First-principles data

With DFT-r2SCAN, we obtain for the (001) monoclinic ZrTiO4 surface (space group C2/m) (14.5 Å film) a calculated direct band gap of 3.699 eV. In the lab, bulk ZrTiO4 (alloy, Pbcn) shows a band gap of 3.65 eV (diffuse reflectance at room temperature). Calculations on the Cl(S) defect in trigonal Pb3S2Se (space group P-3m1) (1 in 8) with optB88-vdW (remark: doubtful) yield a substitutional energy of -0.19 eV.